Within DFT-HSE06, the (100) surface of alpha-C2SH (Ca2H2O5Si) (terminated by H over O, O (out of SiO), Si (out of SiO), Ca, O, OH and O, from the bulk band edges) is found to have an ionization energy of 7.01 eV.

Within DFT-r2SCAN, a monoclinic Bi2O6S(001) slab (C2/c, No. 15) (terminated by Bi over O, from the bulk band edges) is found to have an ionization energy of 5.95 eV.

an orthorhombic BeO3Zn2(100) slab (Imm2, No. 44) (terminated by BeO3Zn2 over BeO3Zn2, from the bulk band edges) was studied in DFT-HSE06, where its ionization energy equals 6.89 eV.

Within DFT-r2SCAN, the (10-10) surface of Gd2Zn6Ge3 (P-62m) (ending in Ge over Gd) is found to have a moment within spheres of topmost atoms (Gd) of 7.11 μB.

The (10-11) surface of 3R-AgNiO2 (R-3m) (ending in Ag over O) was studied in DFT-r2SCAN, where its work function equals 4.77 eV.

A lithium substitutional on magnesium in beta-NaFeO2-type MgN2Si was studied in r2SCAN with HSE06 band edges (remark: further charges may be stable), where its transition level above valence band (0/-1) equals 1.06 eV and its transition level below conduction band (0/-1) equals 4.47 eV.

Within r2SCAN+rVV10 with HSE06 band edges, an antimony vacancy in tetragonal AlInSb2 (P-4m2, No. 115) (in the growth that favours it most) (remark: further charges may be stable) is found to have a formation energy with Fermi level in mid gap of 2.60 eV.

Within DFT-r2SCAN, a dilute solid solution of silicon in hexagonal NiPtSn2Zn3 (P6_3/mmc, No. 194) (remark: it replaces Zn; with a chemical potential of -0.17 eV for the replaced atom) is found to have a heat of solution from its element of -0.07 eV.

A nickel substitutional on hafnium in polar orthorhombic HfO2 (Pca2_1, No. 29) was studied in r2SCAN with HSE06 band edges, where its zero phonon line (electron capture at charge -1) equals 4.26 eV, its relaxation energy (electron capture at charge -1) equals 1.07 eV, its mean phonon energy (electron capture at charge -1) equals 66 meV, its lower bound on the Huang Rhys factor (electron capture at charge -1) equals 16.2, its classical barrier to nonradiative capture (electron capture at charge -1) equals 2.39 eV and its emission peak if radiative (electron capture at charge -1) equals 3.20 eV.

Within r2SCAN+U, a neutral oxygen vacancy in Ruddlesden–Popper FFeO3Sr2 (site 4f at 0.75 0.25 0.25, O-rich) is found to have a defect formation energy of 4.44 eV.

Within r2SCAN with HSE06 band edges, a carbon interstitial in zircon-type HfO4Si (remark: further charges may be stable) is found to have a unpaired electrons (charge +4) of 0.00, a unpaired electrons (charge +2) of 0.00, a unpaired electrons (charge 0) of 0.00, a unpaired electrons (charge -1) of 1 and a unpaired electrons (charge -2) of 0.00.

Within r2SCAN+rVV10, an orthorhombic Al2As6Sr5(110) slab (Pbam, No. 55) (terminated by Al over As) is found to have a tensile surface stress averaged over directions of 1.4 N/m.

orthorhombic CaO5V2 (Pmmn, No. 59) was studied in r2SCAN+U, where its net moment equals 0.00 μB/atom.

Within r2SCAN+rVV10, MnTe5 (Cmmm) is found to have an exfoliation energy of 23.4 meV/Å², an exfoliation energy of 98 meV/atom, an exfoliation energy from a better stacking of 24.1 meV/Å², a layer states at Fermi level of 0.37 per eV per atom and a layer work function of 4.65 eV.

Within DFT-r2SCAN, CaCu5-type YCu5 (P6/mmm) is found to have a volume of 14.5 Å³/atom. In experiments on it, the volume is 14.76 Å³/atom (diffraction).

Interstitial H in SrCF (C2/m) was studied in DD-RSH-CAM, where its transition level above valence band (+1/-1) equals 4.67 eV and its transition level below conduction band (+1/-1) equals 2.40 eV.

Within r2SCAN with HSE06 band edges, a sodium substitutional on barium in cubic BaF2 (Fm-3m, No. 225) (remark: further charges may be stable) is found to have a unpaired electrons (charge 0) of 1 and a unpaired electrons (charge -1) of 0.00.

Within r2SCAN+rVV10, monoclinic CoFrP (C2/m, No. 12) is found to have an exfoliation energy of 14.9 meV/Å², an exfoliation energy of 40 meV/atom, a layer states at Fermi level of 0.50 per eV per atom, a layer work function of 2.18 eV and a layer net moment of 0.09 μB per formula unit.

a rhombohedral As2Ba3O8(01-12) slab (R-3m, No. 166) (terminated by O over Ba, from the bulk band edges) was studied in DFT-HSE06, where its electron affinity equals 0.68 eV.

Within r2SCAN with HSE06 band edges, a dysprosium substitutional on strontium in monoclinic Ga6O14Sr5 (P2_1/c, No. 14) (site 4e at 0.16 0.09 0.47, in the growth that favours it most) is found to have a formation energy with Fermi level at valence band top (charge +1) of -2.60 eV and a formation energy with Fermi level at valence band top (charge -1) of 6.58 eV.

Within DFT-HSE06, a praseodymium substitutional on magnesium in orthorhombic Mg3N4W (Pmn2_1, No. 31) (site 2a at 0 0.16 0) (remark: 4f levels left out) is found to have a transition level above valence band (+1/0) of 3.74 eV, a transition level below conduction band (+1/0) of 1.08 eV, a transition level above valence band (0/-1) of 4.27 eV and a transition level below conduction band (0/-1) of 0.56 eV.

Ba6PdAs2 (C2/m) was studied in r2SCAN+rVV10, where its exfoliation energy equals 34.1 meV/Å², its exfoliation energy equals 218 meV/atom, its layer states at Fermi level equals 0.58 per eV per atom, its layer work function equals 2.76 eV and its layer net moment equals 0.30 μB per formula unit.

A lithium substitutional on zinc in tetragonal SeTeZn2 (P-4m2, No. 115) was studied in r2SCAN+rVV10 with HSE06 band edges, where its transition level above valence band (0/-1) equals 0.07 eV and its transition level below conduction band (0/-1) equals 1.91 eV.

A neutral hafnium vacancy in CdI2-type HfS2 (Hf-rich) was studied in r2SCAN+rVV10, where its change of net moment equals 0.0 μB.

Within DFT-HSE06, interstitial Zn in ZnSO4 (Pnma) (remark: further charges may be stable; By its imaginary polar vibration the perfect crystal would distort at 0 K, and these numbers are for the undistorted form) is found to have a transition level above valence band (+2/0) of 5.05 eV and a transition level below conduction band (+2/0) of 1.18 eV.

a monoclinic As4S3Sc8(001) slab (C2/m, No. 12) (terminated by Sc4As3 over Sc4AsS3 and, on the other side, terminated by Sc4AsS3 over Sc4As3) was studied in DFT-r2SCAN, where its mean surface energy equals 0.69 J/m² and its mean tensile surface stress averaged over directions equals 1.7 N/m.

Te vacancy in Cu2Al2Te3S (C2) (site 2a at 0 0.73 0) was studied in DFT-HSE06 (remark: further charges may be stable), where its transition level above valence band (+2/0) equals 0.39 eV, its transition level below conduction band (+2/0) equals 1.67 eV, its transition level above valence band (0/-1) equals 1.37 eV, its transition level below conduction band (0/-1) equals 0.69 eV, its transition level above valence band (-1/-2) equals 1.49 eV and its transition level below conduction band (-1/-2) equals 0.57 eV.

Within DFT-r2SCAN, a tetragonal AgO4Ru(103) slab (I4_1/a, No. 88) (terminated by AgO over O) is found to have a work function of 5.26 eV.

Within r2SCAN with HSE06 band edges, a nitrogen substitutional on phosphorus in tetragonal BaGe2P2 (P4_2mc, No. 105) (in the growth that favours it most) is found to have a formation energy with Fermi level in mid gap of 1.52 eV.

a ferroelectric P2S6Sn2(011) slab (terminated by half a plane of Sn over S, from the bulk band edges) was studied in DFT-r2SCAN, where its ionization energy equals 5.52 eV.

Indium diffusing interstitially in zinc-blende TeZn (F-43m, No. 216) (triply positive) was studied in DFT-r2SCAN (remark: In r2SCAN a form with the displaced host atom further from the guest, or the host further rearranged, lies up to 0.9 eV below the lowest compact form), where its migration barrier (in all three dimensions) equals 0.57 eV.

Within DFT-r2SCAN, an orthorhombic GeLaPdSn(010) slab (Cmcm, No. 63) (terminated by Sn over La) is found to have a work function of 4.60 eV.